* Mo8Pd4CN5 (0001) surface (space group P-6m2): DFT (r2SCAN) E_surf 1.43 J/m2
* BeSiAs2 (space group Pna21): r2SCAN+rVV10 volume 18.8 Å³/atom
* Ba2YF7 (space group C2/c): DFT (r2SCAN) position of the hole polaron level relative to the valence band edge 4.58 eV, self-trapping energy of the hole polaron 1.98 eV
* HfTi3N2 (space group Amm2): r2SCAN+rVV10 bulk modulus B0 213 GPa
* PtIr6Sb6Te4S6 (space group P1): r2SCAN+rVV10 volume 20.4 Å³/atom
* Ca2SnON2 (space group P-3m1): r2SCAN+rVV10 elastic shear modulus 98 GPa, elastic modulus 241 GPa
* boehmite (aluminium oxyhydroxide) (space group Cmc21): DFT (r2SCAN) elastic shear modulus 76 GPa, elastic modulus 185 GPa; vs experiment: AlO(OH) (Pmn21): shear modulus 145.2 GPa (single crystal, Brillouin scattering)
* NiMnO3 (001) surface (space group C2/m): the study of adsorption in HSE06 (starting from r2SCAN's structures) E_ads of OH (HSE06) 0.69 eV
* CsCl-type PdAl, He interstitial (He_i): DFT (r2SCAN) ΔM_tot of the cell on adding one He atom 0.00 μ_B
* GaTaF6 (space group R-3): DFT (r2SCAN) bulk modulus B0 21 GPa
* Y3Ni11 (space group Fm-3m): DFT (r2SCAN) total magnetic moment per atom 0.20 Bohr magnetons per atom
* Ti4Sn2O9 (space group C2): DFT (r2SCAN) density ρ 4.43 g/cc, formation energy with respect to competing phases 107 meV/atom, cohesive energy 6.13 eV per atom
* LAO (space group Imma), missing O atom (V_O): r2SCAN, against HSE06's band edges EC − ED of the O vacancy 1.20 eV, depth of the defect's deepest level from the nearer band edge 1.63 eV
* Sr6WO6F6 (space group R-3): derived from HSE06, and from the study of self-trapping (r2SCAN+rVV10, with the carrier's self-interaction removed), with any spin-orbit correction calculated bandgap with any SOC correction, minus the depth of the hole polaron level 2.32 eV
* Ni5Pt3 (0001) surface (space group R-3m): DFT (r2SCAN) work function Φ 5.28 eV
* Pd2PtSe (001) surface (space group Cmcm), slab: large: RPBE ΔE_O (RPBE) 1.77 eV, energy of adsorption of OH (GGA-RPBE) 0.81 eV, DFT-RPBE adsorption energy of atomic oxygen minus that of OH 0.95 eV
* LaAg4Sc3S8 (space group P3m1), (11-20) surface: DFT (r2SCAN) E_surf 0.56 J/m2
* beta-niobium subcarbide (space group P-31m), neutral missing Nb atom (V_Nb): r2SCAN with the RPA's correction RPA-corrected E_vac (least electronegative species) 5.20 eV
* Ba4Be3SiO6N2 (space group C2): r2SCAN+rVV10 density ρ 5.61 g/cc, formation energy with respect to competing phases 31 meV/atom, cohesive energy 5.82 eV per atom
* Y3PuGe3 (space group R3c): DFT (r2SCAN) formation energy from the elements -0.91 eV per atom
* Ag2RuNbO6 (space group C2): DFT (r2SCAN) maximum on-site magnetic moment 1.37 μ_B, magnetization 0.00 T, E(lowest non-FM order) − E(FM) -37 meV per magnetic atom
* CaCoGe (space group P4/nmm), NM calculation: DFT (r2SCAN) volume 18.7 Å³/atom
* Ba2HgTe2 (space group P4/nmm): G0W0 with spin-orbit coupling calculated VBM–CBM gap 1.78 eV
* Fe5Si2Te2 (space group P42/m): DFT (r2SCAN) elastic shear modulus 29 GPa, elastic modulus 76 GPa
* PbSeO4 (space group C2/c): r2SCAN+rVV10 self-trapping energy of the hole polaron 0.20 eV, position of the hole polaron level relative to the valence band edge 1.48 eV
* YAgS2 (space group Pnma), (100) surface: DFT (r2SCAN) IP 6.32 eV
* ZrTe2 (space group P63mc): r2SCAN+D4 bulk modulus B0 23 GPa
* Sb8Te9 (space group R-3m): r2SCAN+rVV10 bulk modulus B0 33 GPa
* CaBiO2Cl (space group I4mm): hybrid DFT (HSE06) calculated minimum direct band gap 3.64 eV
* CuInTeS (space group Cc): HSE06 with spin-orbit coupling minimum direct gap minus fundamental gap from HSE06 with spin-orbit coupling 0.01 eV, spin–orbit lowering of the HSE06 gap Eg 0.12 eV
* Ti3O4 (space group P-1): r2SCAN+U maximum on-site magnetic moment 1.11 μ_B, magnetization 0.00 T
* W26C27 (space group P-6m2): DFT (r2SCAN) total magnetic moment per atom 0.00 Bohr magnetons per atom